1. rhombohedral strontium subnitride (Sr2N) in R-3m, No. 166: WC volume per atom 28 Å³ per atom
2. monoclinic ZrSi3Ge4 in Cm, No. 8: PET-MAD-S 1.6 (machine-learned potential) volume per atom 19 Å³ per atom
3. InGa6AlN8 in Cm: DFT (PBEsol) volume per atom 12 Å³ per atom
4. orthorhombic Pb2SnTiO6 (lead tin titanium oxide) in Pmm2, No. 25: r2SCAN meta-GGA volume per atom 13 Å³ per atom
5. RbLi2CuS2 in P-6m2: PET-OMAD-S (machine-learned potential) volume per atom 19 Å³ per atom
6. Fe3Co3S8 in R-3m, +3% biaxial strain in the (0001) plane: DFT (PBE) (remark: doubtful) volume per atom 15 Å³ per atom
7. hexagonal mercuric sulfide (HgS) in P6_3mc, No. 186: DFT (PBE) volume per atom 27 Å³ per atom [experimental value: HgS (F-43m): volume 25.05 Å³/atom (diffraction)]
8. In2TeS in R-3m: PET-OMAD-S (machine-learned potential) volume per atom 25 Å³ per atom
9. monoclinic Ga2InBAs4 in Pm, No. 6: DFT (PBEsol) volume per atom 21 Å³ per atom
10. La3Sc2N5 in C2/m, at 3 GPa: MACE-MPA-0+D3(BJ) (machine-learned potential) volume per atom 15 Å³ per atom
11. rhombohedral SrAl2ZrO6 (strontium aluminum zirconium oxide) in R32, No. 155: DFT (PBEsol) volume per atom 10 Å³ per atom
12. trigonal VSnS3Se in P3m1, No. 156: PBE+D3(BJ) volume per atom 21 Å³ per atom
13. palladium (Pd), under uniaxial strain of +0.5% in the [111] direction: MEAM (force field) volume per atom 15 Å³ per atom [experimental value: unstrained Pd (Fm-3m): volume 14.71 Å³/atom (diffraction)]
14. trigonal zirconium diselenide (ZrSe2) in P-3m1, No. 164: r²SCAN+rVV10 volume per atom 26 Å³ per atom
15. LiF in Fm-3m: DFT (PBE) volume per atom 8 Å³ per atom [experimental value: volume 8.17 Å³/atom (diffraction)]
16. ilmenite-type MnNiO3: DFT (PBEsol) volume per atom 9 Å³ per atom
17. Sn2GeTe3 in P-3m1, +1% uniaxial strain along [0001]: PET-MAD-S 1.6 (machine-learned potential) volume per atom 31 Å³ per atom
18. trigonal HfWC (hafnium tungsten carbide) in P3m1, No. 156: revPBE volume per atom 14 Å³ per atom
19. hexagonal zinc(II) selenide (ZnSe) in P6_3mc, No. 186: PBE+D3 volume per atom 23 Å³ per atom [experimental value: ZnSe (F-43m): volume 22.55 Å³/atom (diffraction)]
20. KLaTi2O6 in Amm2: SevenNet-0 (machine-learned potential) volume per atom 12 Å³ per atom
21. AuPb4 in Ccce, started as Ccce: DFT (PBEsol) volume per atom 28 Å³ per atom
22. rhombohedral NaLiNb2O6 (sodium lithium niobium oxide) in R3, No. 146, at a pressure of 8 GPa: vdW-DF-C09 volume per atom 11 Å³ per atom
23. gallium(III) nitride (GaN), biaxially strained by +3% in the (11-20) plane: Tersoff (force field) volume per atom 12 Å³ per atom [experimental value: unstrained GaN (P63mc): volume 11.52 Å³/atom (diffraction)]
24. GaScO3 in Cm: DFT-LDA volume per atom 11 Å³ per atom
25. Ag3Cu3Sn2 in Pmm2: DFT (PBEsol) volume per atom 16 Å³ per atom
26. α-lead monoxide: PBEsol+D3(BJ) volume per atom 18 Å³ per atom [experimental value: volume 19.67 Å³/atom (182 K, diffraction)]
27. CuAu-ordered Ga2PAs: PET-OMAD-S (machine-learned potential) volume per atom 21 Å³ per atom
28. orthorhombic intermetallic CaAg in Cmcm, No. 63, biaxially strained by +0.5% in the (001) plane: DFT (PBE) volume per atom 28 Å³ per atom [experimental value: unstrained CaAg (Cmcm): volume 27.22 Å³/atom (diffraction)]
29. Ge3Si2C in P3m1, +2% biaxial strain in the (11-20) plane: PET-OMat-S (machine-learned potential) volume per atom 19 Å³ per atom
30. tetragonal strontium aluminum niobate (Sr2AlNbO6) in P4/mmm, No. 123: PET-OMat-S (machine-learned potential) volume per atom 12 Å³ per atom
31. tetragonal Mg5S4Se in I-4m2, No. 119: PET-OMat-S (machine-learned potential) volume per atom 24 Å³ per atom
32. hexagonal intermetallic LiMg7 in P-6m2, No. 187, biaxially strained by -0.5% in the (0001) plane: CHGNet 0.3.0 (machine-learned potential) volume per atom 22 Å³ per atom